{"compound": "hexagonal thorium niobium silicide ThNbSi3", "space_group": "P6_3/mmc", "method": "r2SCAN", "resistivity at 300 K [μΩ cm]": 28}
{"compound": "Ti2InC", "space_group": "P63/mmc", "method": "r2SCAN", "resistivity at 300 K [μΩ cm]": 12, "observed": "resistivity = 20 μΩ cm (polycrystal, 295 K)"}
{"compound": "rhombohedral scandium hafnium nitride ScHf5N5", "space_group": "R3m", "method": "r2SCAN", "resistivity at 300 K [μΩ cm]": 33}
{"compound": "orthorhombic lanthanum nickel germanide La3Ni4Ge4", "space_group": "Immm", "method": "PBEsol", "resistivity at 300 K [μΩ cm]": 84}
{"compound": "hexagonal aluminum zirconium nitride AlZr4N3", "space_group": "P6_3/mmc", "method": "r2SCAN", "resistivity at 300 K [μΩ cm]": 64}
{"compound": "orthorhombic scandium titanium nitride Sc2TiN2", "space_group": "Immm", "method": "PBEsol", "resistivity at 300 K [μΩ cm]": 24}
{"compound": "monoclinic intermetallic Ca2PtAg", "space_group": "P2_1/m", "method": "r2SCAN", "resistivity at 300 K [μΩ cm]": 11}
{"compound": "ThGe2", "space_group": "Cmmm", "method": "PBEsol", "resistivity at 300 K [μΩ cm]": 40}
{"compound": "Sr2Pd2Ag15", "space_group": "R-3m", "method": "r2SCAN", "resistivity at 300 K [μΩ cm]": 8}
{"compound": "rhombohedral Y2AsS", "space_group": "R-3m", "method": "PBEsol", "resistivity at 300 K [μΩ cm]": 17}
{"compound": "Sc2IrIn", "space_group": "P4/mmm", "method": "r2SCAN", "resistivity at 300 K [μΩ cm]": 28}
{"compound": "Rh4Zn3Sb", "space_group": "I4/mmm", "method": "r2SCAN", "resistivity at 300 K [μΩ cm]": 5}